Computed values

Task: estimate the r2SCAN+U result for Mg4CoV3P16O48 (space group #2).
Answer: shear modulus 45 GPa and modulus of elasticity in tension 110 GPa

Q: What does r2SCAN+rVV10 give for VS3 (space group #11)?
A: The shear modulus is 25 GPa and the modulus of elasticity in tension is 64 GPa.

Task: estimate the r2SCAN meta-GGA result for Zn3Ge2Se4S3 (space group #20).
Answer: shear modulus 24 GPa and modulus of elasticity in tension 60 GPa

Task: estimate the r2SCAN+U result for CePO4 (space group #180).
Answer: shear modulus 49 GPa and modulus of elasticity in tension 125 GPa
In experiments on CePO4 (P21/c), the shear modulus is 58 GPa (polycrystal) and the Young's modulus is 150 GPa (polycrystal).

Task: estimate the r2SCAN meta-GGA result for Rb2ZnZrSeS3 (space group #8).
Answer: shear modulus 22 GPa and modulus of elasticity in tension 56 GPa

Task: estimate the r2SCAN+rVV10 result for MgHg2Cd8RhS12 (space group P1).
Answer: shear modulus 16 GPa and modulus of elasticity in tension 45 GPa

Q: What does r2SCAN meta-GGA give for TaSiS (space group #129)?
A: The shear modulus is 39 GPa and the modulus of elasticity in tension is 96 GPa.

Task: estimate the r2SCAN meta-GGA result for Y5PdGe2 (space group Cmcm).
Answer: shear modulus 40 GPa and modulus of elasticity in tension 101 GPa

Task: estimate the r2SCAN meta-GGA result for KVF6 (space group #166).
Answer: shear modulus 11 GPa and modulus of elasticity in tension 28 GPa

Q: What does r2SCAN meta-GGA give for NiZn2 (space group Cmcm)?
A: The shear modulus is 58 GPa and the modulus of elasticity in tension is 154 GPa.

Q: What does r2SCAN meta-GGA give for α-B2O3 (space group P3121)?
A: The shear modulus is 50 GPa and the modulus of elasticity in tension is 114 GPa.
In the lab, B2O3 (amorphous) shows a Young's modulus of 17.4 GPa (293 K). In the lab, B2O3 (amorphous, glass) shows a shear modulus of 6.55 GPa (298 K).

Task: estimate the r2SCAN meta-GGA result for CsPt8Si8 (space group #89).
Answer: shear modulus 57 GPa and modulus of elasticity in tension 150 GPa